Calculated properties

rhombohedral C2SiZr (R3m, No. 160), +2.4% equibiaxial strain in (0001) / DFT-PBEsol / calculated smallest direct gap 1.073 eV
orthorhombic Ba2O6SnTi (Amm2, No. 38), fixed Pb2SnTiO6 cell / LAK / calculated band gap 3.1 eV
InTe, two-dimensional crystal / PW91 / calculated band gap 1.4 eV
Si3CSn2 (P3m1), +1.5% biaxial strain in the (0001) plane / DFT (LDA) / density of states within about 0.2 eV of the Fermi level 0.120 states/eV per atom / energy relative to the unstrained cell 4.765 meV/atom / mean in-plane stress, positive in tension 2.583 GPa
Ta2WMoSi8 (Cmm2) / DFT-PBEsol / density of states within about 0.4 eV of the Fermi level 0.248 states/eV per atom
monoclinic MnNaO2 (C2/m, No. 12), fixed NaNiO2 cell / DFT-PBE (remark: doubtful: differences from other cells or methods may come from unequal k-meshes, smearings or other settings) / largest spin moment on one atom 3.164 μB; vs measured: unstrained MnNaO2 (C2/m): ordered moment 2.92 μB (for Mn, neutron powder diffraction)
SnGe3Te4 (C2/m) / HSE06@PBE / calculated band gap 0.3 eV
monoclinic Ba4GaO8Ta (C2/m, No. 12), under uniaxial strain of +3.6% in the [100] direction, other dimensions fixed / DFT-PBE / uniaxial stress, positive in tension 4.504 GPa